Calculated properties

## Hf5B2CTe2 (R-3m)
DFT (r2SCAN) results
bulk modulus: 143 GPa

## tetragonal Mn3O8Ta2 (I4_1/a)
r2SCAN+U results
bulk modulus: 137 GPa

## BaCu2O4 (Cmmm)
DFT (r2SCAN) results
bulk modulus: 69 GPa

## trigonal Cu3O2Rb (P-3m1)
r2SCAN+U results
bulk modulus: 22 GPa

## monoclinic Au3CuTi (Cm)
DFT (r2SCAN) results
bulk modulus: 157 GPa

## Sc6Ag5 (Immm)
DFT (r2SCAN) results
bulk modulus: 76 GPa

## orthorhombic B4CrNd (Pbam)
DFT (r2SCAN) results
bulk modulus: 192 GPa

## cubic AcInMg2 (Fm-3m)
DFT (PBEsol) results
bulk modulus: 40 GPa

## π-SeSn (P2_13)
DFT (PBEsol) results
bulk modulus: 32 GPa
experiment: SeSn (alpha-SeSn, GeS type, orthorhombic Pnma): bulk modulus 31.1 GPa (synchrotron powder XRD in DAC)

## HgWSe2 (P-6m2)
r2SCAN+rVV10 results
bulk modulus: 44 GPa

## Ti2Ta2WN6 (C2/m)
DFT (PBEsol) results
bulk modulus: 306 GPa

## trigonal Ga5HfLa3O14 (P321)
DFT (r2SCAN) results
bulk modulus: 136 GPa

## tetragonal NiPt2Ti (P4/mmm)
DFT (r2SCAN) results
bulk modulus: 243 GPa

## tetragonal Bi2La3Te3 (I4/mmm)
r2SCAN+rVV10 results
bulk modulus: 50 GPa

## cubic Mg2O4Si (Fd-3m)
DFT (r2SCAN) results
bulk modulus: 191 GPa
experiment: bulk modulus 183 GPa (spinel)

## cubic C3CsN3Ru (Fm-3m)
r2SCAN+rVV10 results
bulk modulus: 92 GPa